Simulation summary

| Compound | Symmetry | System | Functional | Calculated band gap [eV] | lab value |
|---|---|---|---|---|---|
| AlGa4In3As8 | Pm | - | evGW@r²SCAN | 0.78 | - |
| NiHf2C | Cmcm | (001) face, t_film = 5.1 Å | r²SCAN | 0.00 | - |
| TaMoSe4 | Pmma | sheet, 1 layer | OFR2 | 0.00 | - |
| GaCoRuMn | F-43m | - | HISS | 0.00 | - |
| Fe8Si | I4/mmm | (110) face, t_film = 10.3 Å | PBEsol | 0.00 | - |
| WYN3 | C2/m | - | HSE06 | 1.32 | - |
| Ta2CSb2 | R-3m | - | HISS | 0.00 | - |
| Rh2FeTi3 | P4/mmm | (101) face, t_film = 11.2 Å | optB88-vdW | 0.00 | - |
| Al2Tl2Li4SeS7 | P1 | - | PBEsol | 1.92 | - |
| AlRhRuSi | F-43m | - | HSE06 | 0.00 | - |
| K2Ag2ZrTe4 | C222 | - | HSE06 | 2.00 | - |
| Sc4RuPd2Zn | C2/m | - | HISS | 0.00 | - |
| NiCo2Ru2Si10 | C2/m | (100) face, t_film = 9.1 Å | HSE06 | 0.00 | - |
| Y3Ge2Si2 | P-1 | - | SOGGA | 0.00 | - |
| CdRbGeAs2 | P-1 | (110) face, t_film = 12.5 Å | r²SCAN | 1.27 | - |
| SrPo | Fm-3m | (001) surface, 10.1 Å film | PBEsol | 1.64 | - |
| Pd3Te2 | Ibam | (010) face, t_film = 16.4 Å | HSE06 | 0.00 | - |
| Pt2ScGe | Cmcm | - | rVV10 | 0.00 | - |
| Zr6Ga2P | P-62m | - | HISS | 0.00 | - |
| Li2SeI6 | R-3 | ultrathin sheet, 2 monolayers | MS0 | 2.15 | - |
| IrSbP | P2_1/c | (001) face, t_film = 5.8 Å | PBEsol | 0.00 | - |
| AlY | Pm-3m | - | HSEsol | 0.00 | - |
| Al4CoIr5 | P4/mmm | (110) face, t_film = 8.4 Å | HISS | 0.00 | - |
| Ta2La3N6 | I4/mmm | (101) face, t_film = 11.9 Å | HSE06 | 0.00 | - |
| PtCaSi | P2_1/c | (010) face, t_film = 11.5 Å | MS1 | 0.00 | - |
| CsNaLi4Bi2 | P3m1 | - | HSE06 | 0.44 | - |
| Ba | - | (0001) film, about 14 Å thick, with Sr for the outermost Ba | HSE06 | 0.00 | - |
| Sc8Ir2CuAu3In2 | Pm | - | HISS+SOC | 0.00 | - |
| CrAgSrTe3 | P2_1/m | (010) face, t_film = 4.2 Å | PBEsol | 0.00 | - |
| AgCoZr4 | P4/mmm | (110) face, t_film = 6.8 Å | PBEsol+DMFT | 0.00 | - |
| Ga5FeRu4 | P4/mmm | - | HSE06 | 0.00 | - |
| scheelite-type VYO4 | - | - | SCAN | 3.16 | VYO4 (zircon, I41/amd): band gap 3.8 eV (single crystal, optical absorption and reflectance) |